Computed values

ZrSnGe2O8 [#65] (1/1 SL) was studied in HSE, where its density equals 6.164 g/cm³, its mean distance to the nearest neighbour equals 1.924 Å, its lattice constant a equals 6.478 Å, its lattice constant b equals 6.599 Å, its lattice constant c equals 6.090 Å and its mean distance from Sn to its 6 nearest neighbours equals 2.053 Å.

Within HSE, Zn2HfSnO6 [#146] (1/1 SL) is found to have a density of 7.636 g/cm³, a mean distance to the nearest neighbour of 2.008 Å, a lattice constant a of 5.273 Å, a mean distance from Sn to its 6 nearest neighbours of 2.065 Å and a mean distance from Hf to its 6 nearest neighbours of 2.079 Å.

Sr2Ca2NiCo3 [#6] (2/2 SL) was studied in GGA-PBEsol, where its density equals 4.453 g/cm³, its mean distance to the nearest neighbour equals 2.551 Å, its lattice constant a equals 7.987 Å, its lattice constant b equals 4.413 Å, its lattice constant c equals 10.39 Å and its β of the conventional cell equals 90.11 °.

InGa3PNAs2 [#25] (1/1 SL) was studied in r²SCAN, where its density equals 5.377 g/cm³, its mean distance to the nearest neighbour equals 2.308 Å, its lattice constant a equals 3.843 Å, its lattice constant b equals 3.846 Å, its lattice constant c equals 10.84 Å and its mean distance from P to its 4 nearest neighbours equals 2.350 Å.

Li2MnCl4 [#65] was studied in GGA-PBEsol, where its density equals 2.618 g/cm³, its mean distance to the nearest neighbour equals 2.511 Å, its lattice constant a equals 7.215 Å, its lattice constant b equals 10.26 Å, its lattice constant c equals 3.608 Å and its mean distance from Cl to its 4 nearest neighbours equals 2.535 Å.

Within GGA-PBEsol, BaSrMg2Co2Ga4 [P4/mmm] (2 + 2 superlattice) is found to have a density of 5.392 g/cm³, a mean distance to the nearest neighbour of 2.525 Å, a lattice constant a of 4.628 Å, a lattice constant c of 19.27 Å, a mean distance from Ba to its 12 nearest neighbours of 3.332 Å and a mean distance from Sr to its 12 nearest neighbours of 3.304 Å.

Within r²SCAN, rock-salt CaO [Fm-3m] is found to have a density of 3.379 g/cm³, a mean distance to the nearest neighbour of 2.397 Å, a lattice constant a of 4.795 Å and a mean distance from Ca to its 6 nearest neighbours of 2.397 Å. Experiment gives it a density of 3.346 g/cm³ (rock salt, 298 K, X-ray density) and a = 4.81 Å (face-centred cubic).

Within r²SCAN, SrIrRhB2 [#22] (1/1 SL) is found to have a density of 8.800 g/cm³, a mean distance to the nearest neighbour of 2.299 Å, a lattice constant a of 6.060 Å, a lattice constant b of 9.430 Å, a lattice constant c of 10.68 Å and a mean distance from Ir to its 4 nearest neighbours of 2.114 Å.

PdAg2Au2 [#47] (1/1 SL) was studied in r²SCAN, where its density equals 14.14 g/cm³, its mean distance to the nearest neighbour equals 2.811 Å, its lattice constant a equals 2.887 Å, its lattice constant b equals 4.094 Å, its lattice constant c equals 14.23 Å and its mean distance from Au to its 12 nearest neighbours equals 2.880 Å.

Within HSE, Sr4CuAuBi2 [#123] (1/1 SL) is found to have a density of 6.711 g/cm³, a mean distance to the nearest neighbour of 3.456 Å, a lattice constant a of 5.642 Å, a lattice constant c of 7.998 Å, a mean distance from Au to its 8 nearest neighbours of 3.455 Å and a mean distance from Cu to its 8 nearest neighbours of 3.461 Å.

Mn2Co4SiGe [P4/mmm] (1 + 1 superlattice) was studied in GGA-PBEsol, where its density equals 8.410 g/cm³, its mean distance to the nearest neighbour equals 2.418 Å, its lattice constant a equals 3.960 Å, its lattice constant c equals 5.620 Å, its mean distance from Si to its 8 nearest neighbours equals 2.408 Å and its mean distance from Ge to its 8 nearest neighbours equals 2.448 Å.

zinc-blende mercury(II) selenide [#216] was studied in r²SCAN, where its density equals 7.818 g/cm³, its mean distance to the nearest neighbour equals 2.682 Å, its lattice constant a equals 6.193 Å and its mean distance from Hg to its 4 nearest neighbours equals 2.682 Å. In the lab, it shows a density of 8.22 g/cm³ (zincblende) and a = 6.08 Å.